Computed values

Ga3AlP2As2 in Amm2, +2.4% uniaxial strain along [010] / PET-OMat-S+D3(BJ) (machine-learned potential) / volume: 21.7 Å³/atom
tungsten molybdenum sulfide W2MoS6, nanosheet / PBEsol / mean electron mass: 0.40 m_e
Zn2Hg2S3Te in P3m1, no. 156 / PET-OMat-S (machine-learned potential) / energy of formation: -0.35 eV/atom
W4Te3S5, nanosheet, -1.5% biaxial strain in its plane / PBEsol (remark: doubtful) / work function: 5.01 eV
Ni2PtPd in C2/m / WC / net moment: 0.51 μB/atom
ZrSi2N4 in Pm / GFN1-xTB (tight binding) / volume: 12.7 Å³/atom
wurtzite GaN in P63mc, +4.5% biaxial strain in the (0001) plane, other dimensions held / HSE06@PBE / theoretical band gap: 2.14 eV; vs expt.: unstrained GaN (hexagonal, P63mc): band gap 3.4 eV
yttrium scandium germanide YScGe in I4/mmm, no. 139 / PBE / lowest optical phonon at the zone centre (negative if imaginary): 94.64 cm⁻¹
indium gallium phosphide In2GaP3 in Imm2, no. 44 / PBEsol / theoretical smallest direct gap: 0.810 eV
Co2AgCu2 intermetallic in R-3m, no. 166, -1.2% biaxial strain in the (0001) plane / EAM (force field) / energy relative to the unstrained cell: 2.745 meV/atom / mean in-plane stress, positive in tension: -2.924 GPa
indium gallium telluride InGa3Te4 in P3m1, no. 156 / PBE+D3(BJ) / shear modulus (Hill average): 16.57 GPa / Young's modulus (Hill average): 41.10 GPa / elastic constant C11: 66.66 GPa / elastic constant C12: 19.72 GPa / elastic constant C13: 11.83 GPa
titanium aluminide in P4/nmm, no. 129, +3% uniaxial strain along [110], other dimensions held / r²SCAN (remark: doubtful) / energy relative to the unstrained cell: 6.881 meV/atom
double perovskite cesium silver indium bromide / r²SCAN+D3(BJ)+SOC / energy of formation: -1.54 eV/atom
Sb in Fm-3m / PBE / volume: 27.4 Å³/atom; vs expt.: volume 24.49 Å³/atom (diffraction)
Ni3Ag in Fm-3m / PBE / lowest optical phonon at the zone centre (negative if imaginary): 156.6 cm⁻¹
NbSiC2 in P6_3mc, no. 186 / PET-OMAD-S (machine-learned potential) / elastic constant C44: 48.95 GPa / Poisson's ratio (Hill average): 0.325 / longitudinal speed of sound in a polycrystal: 7.765 km/s / transverse speed of sound in a polycrystal: 3.950 km/s / elastic Debye temperature: 572.8 K